Computed values

CuZn2GaSe4 (space group I-4); r²SCAN+rVV10; E_form: -0.7 eV per atom
Zr2Ni6Zn (space group C2/m); r2SCAN meta-GGA; E_form: -0.4 eV per atom
LaPtSi (space group P213); r2SCAN meta-GGA; atomic volume: 22 Å³ per atom
Rb3TaS4 (space group I-43m); r2SCAN meta-GGA; E_form: -1.5 eV per atom
CrMoAs2O6 (space group P-31c); r²SCAN+rVV10; E_form: -1.7 eV per atom
FeOBr (space group Pca21); r²SCAN+rVV10; atomic volume: 22 Å³ per atom
Zn(ClO4)2 (space group R-3); r²SCAN+rVV10; ρ: 3.17 g/cm^3; formation energy with respect to competing phases: 158 meV atom⁻¹; cohesive energy (E_coh): 2.74 eV per atom
K2AgBiCl6 (space group Fm-3m); HSE06 hybrid DFT; calculated smallest valence-to-conduction band separation at the same k-point: 3.83 eV
Eu4Cr2N5H3 (space group Pmmm); r2SCAN meta-GGA; largest site-resolved magnetic moment: 6.33 Bohr magnetons; volume magnetization μ_0M: 2.08 T; unsigned degree of spin polarisation at E_F: 100 %; E(lowest non-FM order) − E(FM): 42 meV per magnetic atom
LiSc2Al2Si2 (space group C2/m); DFT (PBE); E_form: -0.5 eV per atom
PdHg (space group Imma); r2SCAN meta-GGA; atomic volume: 18 Å³ per atom [experimental value: PdHg (P4/mmm): volume = 16.91 Å³/atom (diffraction)]
Ca2AlSi2 (space group P4/mbm); r2SCAN meta-GGA; net magnetic moment μ: 0.0 μB per atom